With r2SCAN+rVV10, we obtain for AgNi₂Nb (space group #123) a formation energy of 0.06 eV/atom. In experiments on Cu2GeSe3 (Cc), the formation enthalpy is -170 kJ/mol (at 298 K, by electromotive force measurements). With PET-MAD-S 1.6 (machine-learned potential), we obtain for Cu₂GeSe₃ (space group #36) a formation energy of -0.28 eV/atom. With DFT (r2SCAN), we obtain for Rb3ClBr2 (space group Immm) an average volume per atom of 39.7 Å^3/atom. Calculations on BeCu2GeTe3Se (space group P1) with PET-OMat-S (machine-learned potential) yield a formation energy of -0.21 eV/atom. With hybrid DFT (HSE06), we obtain for Sn₂NiCaGe (space group #107) a formation energy of -0.39 eV/atom. Calculations on NiC2N2SeS (space group Cm) with DFT (LDA) yield a largest single-site spin moment (m_max) of 1.017 Bohr magnetons. With DFT (PBEsol), we obtain for Cu₂Lu₂Sr₂Se₃S₃ (space group #8) (ε_[010] = -1.5%, uniaxial) (remark: without LO-TO splitting) a highest optical phonon frequency at Γ of 288 1/cm. Calculations on NaK₂H₃F₆ (space group #12) with r2SCAN+D4 yield a static εr of 5.1. Calculations on CaReBr5Cl (space group P1) with hybrid DFT (HSE06) (remark: not the ground state) yield a largest single-site spin moment (m_max) of 2.151 Bohr magnetons. Calculations on CdPt₅ (space group #123) with vdW-DF-C09 yield a formation energy of -0.12 eV/atom. With TASK, we obtain for BaCd3Te4 (space group P4/mmm) a calculated energy band gap of 0.00 eV. Calculations on ordered In₀.₈Ga₀.₂As (space group #160) with rVV10 (remark: doubtful: it includes the strain energy of another functional's geometry) yield a formation energy of -0.19 eV/atom. Calculations on AlBP2 (space group R3m) (+2.4% shear strain between [1-100] and [0001]) with DFT (LDA) yield an E(ε) − E(0) of 1.716 meV/atom and a shear stress of 1.461 GPa. Calculations on In2Al4N3P3 (space group P3m1) with HISS yield a calculated energy band gap of 0.83 eV. With DFT (r2SCAN), we obtain for Zn₂NaRbP₂ (space group #164) (remark: doubtful) a conduction-band effective mass of 0.18 mₑ. Calculations on CuLiS (space group #194) with vdW-DF-cx yield an average volume per atom of 14.5 Å^3/atom.